When ordered CsAsTe0.5S0.5Se2 [P1] is calculated with r2SCAN (remark: without LO-TO splitting), the highest phonon wavenumber at q = 0 (without LO–TO splitting) is 349 cm-1.

We ran r2SCAN on ordered In0.8Ga0.2As0.2Sb0.8 [Imm2] (biaxially strained by -2.4% in the (001) plane) (remark: without LO-TO splitting) and found that its highest phonon wavenumber at q = 0 (without LO–TO splitting) is 217 cm-1.

When Ta2AgCl12 [P-1] is calculated with rVV10 (remark: without LO-TO splitting), the highest phonon wavenumber at q = 0 (without LO–TO splitting) is 388 cm-1.

We ran r2SCAN on Sr2SnO4 [Cmce] (remark: without LO-TO splitting) and found that its highest phonon wavenumber at q = 0 (without LO–TO splitting) is 766 cm-1.

When HfWMo2Se8 [C2] is calculated with rVV10 (remark: without LO-TO splitting), the highest phonon wavenumber at q = 0 (without LO–TO splitting) is 275 cm-1.

We ran vdW-DF2 on NaAgC2 [P4/mmm] (remark: without LO-TO splitting) and found that its highest phonon wavenumber at q = 0 (without LO–TO splitting) is 1964 cm-1. In the lab, it shows a highest zone-centre phonon of 1965 cm⁻¹ (powder, Raman).

We ran PBEsol on Sr2CaInC [P4/mmm] (remark: without LO-TO splitting) and found that its highest phonon wavenumber at q = 0 (without LO–TO splitting) is 300 cm-1.

We ran PET-OMat-S (machine-learned potential) on NiPtBr6 [R-3] (remark: not the ground state; without LO-TO splitting) and found that its highest phonon wavenumber at q = 0 (without LO–TO splitting) is 197 cm-1.

When ZrTi2Se6 [R-3] (+3% biaxial strain in the (0001) plane) is calculated with r²SCAN+D3(BJ) (remark: without LO-TO splitting), the highest phonon wavenumber at q = 0 (without LO–TO splitting) is 264 cm-1.

When InB4N5 [I-4m2] is calculated with PBEsol (remark: without LO-TO splitting), the highest phonon wavenumber at q = 0 (without LO–TO splitting) is 1130 cm-1.

We ran HSE12 on Au6BSn2 [Fm-3m] (remark: without LO-TO splitting) and found that its highest phonon wavenumber at q = 0 (without LO–TO splitting) is 414 cm-1.

We ran HSE12s on SrNi2Sb2 [P-3m1] (remark: without LO-TO splitting) and found that its highest phonon wavenumber at q = 0 (without LO–TO splitting) is 221 cm-1.

We ran PET-MAD-S 1.6 (machine-learned potential) on ordered In0.5Al0.25Ga0.25S [I-42m] (remark: without LO-TO splitting) and found that its highest phonon wavenumber at q = 0 (without LO–TO splitting) is 460 cm-1.

When ScGaAl3As5 [Imm2] is calculated with SevenNet-0 (machine-learned potential) (remark: without LO-TO splitting), the highest phonon wavenumber at q = 0 (without LO–TO splitting) is 338 cm-1.

We ran r2SCAN on NiAs-type IrSb (uniaxial strain ε = +1.2% along [1-100]) (remark: without LO-TO splitting) and found that its highest phonon wavenumber at q = 0 (without LO–TO splitting) is 182 cm-1.

We ran r2SCAN on La6LuScO2 [Fm-3m] (-0.5% biaxial strain in the (001) plane) (remark: without LO-TO splitting) and found that its highest phonon wavenumber at q = 0 (without LO–TO splitting) is 316 cm-1.

We ran r2SCAN on SrCuO6I [P312] (-0.75% uniaxial strain along [1-100]) (remark: without LO-TO splitting) and found that its highest phonon wavenumber at q = 0 (without LO–TO splitting) is 707 cm-1.

When L10 NiFe (uniaxial ε_[100] = +3%, ε_⊥ = 0) is calculated with optPBE-vdW (remark: without LO-TO splitting), the highest phonon wavenumber at q = 0 (without LO–TO splitting) is 266 cm-1.

When MoFe2Al [Fm-3m] is calculated with PBEsol (remark: not the ground state; without LO-TO splitting), the highest phonon wavenumber at q = 0 (without LO–TO splitting) is 356 cm-1.

When TaZr2CN2 [Imm2] is calculated with PET-OMAD-S (machine-learned potential) (remark: without LO-TO splitting), the highest phonon wavenumber at q = 0 (without LO–TO splitting) is 629 cm-1.

We ran HSE06 on NaAgPtH6 [P312] (remark: without LO-TO splitting) and found that its highest phonon wavenumber at q = 0 (without LO–TO splitting) is 2120 cm-1.

When VIn3O4Cl4 [Fmm2] is calculated with MACE-MPA-0+D3(BJ) (machine-learned potential) (remark: without LO-TO splitting), the highest phonon wavenumber at q = 0 (without LO–TO splitting) is 597 cm-1.

When ordered Mg0.2Cd0.4Zn0.4O [R3m] (biaxially strained by +2% in the (10-10) plane) is calculated with SevenNet-0+D3(BJ) (machine-learned potential) (remark: without LO-TO splitting), the highest phonon wavenumber at q = 0 (without LO–TO splitting) is 557 cm-1.

When TaNbCo3Ag [R3m] (same cell size and shape as TaNbCo3Cu) is calculated with SevenNet-l3i5 (machine-learned potential) (remark: without LO-TO splitting), the highest phonon wavenumber at q = 0 (without LO–TO splitting) is 402 cm-1.

We ran PBEsol on chalcopyrite cadmium tin arsenide [I-42d] (uniaxial strain ε = +1% along [110]) (remark: without LO-TO splitting) and found that its highest phonon wavenumber at q = 0 (without LO–TO splitting) is 222 cm-1.

When AsSAt [P21/m] is calculated with PET-MAD-S 1.6 (machine-learned potential) (remark: doubtful: it relaxed to a cell whose proportions differ from the given one's by over 8%; without LO-TO splitting), the highest phonon wavenumber at q = 0 (without LO–TO splitting) is 356 cm-1.

We ran PBEsol on TaCo2Al [Fm-3m] (-2.25% uniaxial strain along [110]) (remark: without LO-TO splitting) and found that its highest phonon wavenumber at q = 0 (without LO–TO splitting) is 344 cm-1.

When BaZnGa3 [I-4m2] is calculated with PBEsol (remark: without LO-TO splitting), the highest phonon wavenumber at q = 0 (without LO–TO splitting) is 190 cm-1.

We ran PBEsol on hafnon (hafnium orthosilicate) (biaxially strained by +1.5% in the (001) plane) (remark: without LO-TO splitting) and found that its highest phonon wavenumber at q = 0 (without LO–TO splitting) is 987 cm-1. In the lab, unstrained HfSiO4 (I41/amd) shows a highest zone-centre phonon of 1018 cm⁻¹ (Raman spectroscopy).

When L12 Ni3Ge [Pm-3m] (biaxially strained by -3% in the (111) plane) is calculated with PBEsol (remark: without LO-TO splitting), the highest phonon wavenumber at q = 0 (without LO–TO splitting) is 343 cm-1.

We ran GFN1-xTB (tight binding) on ordered PbSe0.6Te0.4 [Immm] (at p = 4 GPa) (remark: without LO-TO splitting) and found that its highest phonon wavenumber at q = 0 (without LO–TO splitting) is 191 cm-1.

We ran PET-OMat-S+D3(BJ) (machine-learned potential) on CsBiS2 [R3m] (remark: without LO-TO splitting) and found that its highest phonon wavenumber at q = 0 (without LO–TO splitting) is 254 cm-1.